DFT results

Cu3NiSe2S2 in Cmm2 by BEEF-vdW -> D(E) averaged from about 0.2 eV below to about 0.2 eV above E_F 0.788 states/eV per atom
monoclinic BaCa3Sn2Sb4 in C2, #5 by r2SCAN -> D(E) averaged from about 0.2 eV below to about 0.2 eV above E_F 0.333 states/eV per atom
tetragonal HfCuSiAs in P4/nmm, #129, sheared by +2.25% between the [001] and [100] axes by LDA -> D(E) averaged from about 0.2 eV below to about 0.2 eV above E_F 0.182 states/eV per atom
tetragonal MgLa3Ce3Sn in P-4m2, #115, +1% (110) biaxial strain by PBEsol -> D(E) averaged from about 0.2 eV below to about 0.2 eV above E_F 2.885 states/eV per atom, spin polarisation in the vicinity of the Fermi level 40.46 %, maximum local spin moment 0.820 μB, strain energy per atom 1.448 meV atom⁻¹, avg. in-plane stress (+ = tension) 0.856 GPa
tetragonal SnGe7C2 in I-4m2, #119, +0.75% [100] uniaxial strain by GFN1-xTB (tight binding) -> D(E) averaged from about 0.2 eV below to about 0.2 eV above E_F 0.199 states/eV per atom, strain energy per atom -0.230 meV atom⁻¹, longitudinal stress in uniaxial tension (+) or compression (−) -0.059 GPa
tetragonal Ba2HfTaO6 in P4/mmm, #123, -1% (110) biaxial strain by r2SCAN -> D(E) averaged from about 0.2 eV below to about 0.2 eV above E_F 0.239 states/eV per atom, strain energy per atom 3.704 meV atom⁻¹, avg. in-plane stress (+ = tension) -4.027 GPa
rhombohedral In3Te4 in R-3m, #166, -0.8% [1-100] uniaxial strain by rVV10 -> D(E) averaged from about 0.2 eV below to about 0.2 eV above E_F 0.263 states/eV per atom, strain energy per atom 0.327 meV atom⁻¹, longitudinal stress in uniaxial tension (+) or compression (−) -0.402 GPa
Nb3Au2 in I4/mmm, +1.5% uniaxial strain along [001] by LAK -> D(E) averaged from about 0.2 eV below to about 0.2 eV above E_F 0.663 states/eV per atom
orthorhombic UGe2 in Cmmm, #65 by LDA -> D(E) averaged from about 0.2 eV below to about 0.2 eV above E_F 1.831 states/eV per atom, spin polarisation in the vicinity of the Fermi level 52.05 %, maximum local spin moment 1.283 μB [experimental value: ordered moment = 1.4 μB (orthorhombic, for U, quoted from earlier experiment)]
ZrTi5C4 in P3m1 by MS1 -> D(E) averaged from about 0.2 eV below to about 0.2 eV above E_F 0.310 states/eV per atom
rhombohedral Sc4RhCu2In in R-3m, #166, at a pressure of 8 GPa by PBEsol -> D(E) averaged from about 0.2 eV below to about 0.2 eV above E_F 0.639 states/eV per atom
anti-ThCr2Si2-type Gd2BiO2, sheared by +3% between the [100] and [001] axes by BEEF-vdW -> D(E) averaged from about 0.2 eV below to about 0.2 eV above E_F 0.145 states/eV per atom, spin polarisation in the vicinity of the Fermi level -13.83 %, maximum local spin moment 6.743 μB
orthorhombic WNb2Cr2N5 in Imm2, #44 by r2SCAN -> D(E) averaged from about 0.2 eV below to about 0.2 eV above E_F 0.337 states/eV per atom, spin polarisation in the vicinity of the Fermi level -3.85 %, maximum local spin moment 2.653 μB
orthorhombic CaCuO2 in Pmmn, #59 by PBEsol -> D(E) averaged from about 0.2 eV below to about 0.2 eV above E_F 0.325 states/eV per atom, spin polarisation in the vicinity of the Fermi level -97.81 %, maximum local spin moment 0.567 μB [experimental value: CaCuO2 (P4/mmm): ordered moment = 0.51 μB (for Cu)]
SrMgNi2Si2 in P-3m1 by HSE06 -> D(E) averaged from about 0.2 eV below to about 0.2 eV above E_F 0.290 states/eV per atom
Hf4WC2N3 in I4mm by AM05 -> D(E) averaged from about 0.2 eV below to about 0.2 eV above E_F 0.339 states/eV per atom
trigonal TaPt2S2Se4 in P3m1, #156, using the TaSn2S2Se4 cell parameters by HSE06 -> D(E) averaged from about 0.2 eV below to about 0.2 eV above E_F 0.191 states/eV per atom
tetragonal Sr2Zn4GeSi3 in P-4m2, #115, under biaxial strain of +2% in the (001) plane, other dimensions fixed by OFR2 -> D(E) averaged from about 0.2 eV below to about 0.2 eV above E_F 0.223 states/eV per atom, strain energy per atom 7.065 meV atom⁻¹, avg. in-plane stress (+ = tension) 2.991 GPa
Mg2La2Sb2As in I4/mmm by LDA -> D(E) averaged from about 0.2 eV below to about 0.2 eV above E_F 0.374 states/eV per atom
tetragonal NiAl4 in I4/m, #87, -2.4% (001) biaxial strain by r2SCAN -> D(E) averaged from about 0.2 eV below to about 0.2 eV above E_F 0.405 states/eV per atom, strain energy per atom 11.57 meV atom⁻¹, avg. in-plane stress (+ = tension) -5.668 GPa
Ir7In in Fm-3m by r2SCAN+rVV10 (remark: doubtful) -> D(E) averaged from about 0.2 eV below to about 0.2 eV above E_F 0.711 states/eV per atom
Hf2Ir3Ni3 in Pmmm, +1.5% biaxial strain in the (010) plane by LDA -> D(E) averaged from about 0.2 eV below to about 0.2 eV above E_F 0.906 states/eV per atom
orthorhombic Fe4PtNi in Cmmm, #65, +1.6% (001) biaxial strain by PBEsol+SOC -> D(E) averaged from about 0.2 eV below to about 0.2 eV above E_F 0.916 states/eV per atom, maximum local spin moment 2.576 μB, highest atom-resolved orbital moment m_L in absolute value 0.064 μB
orthorhombic InPSTe2 in Imm2, #44 by PBEsol (remark: doubtful) -> D(E) averaged from about 0.2 eV below to about 0.2 eV above E_F 0.424 states/eV per atom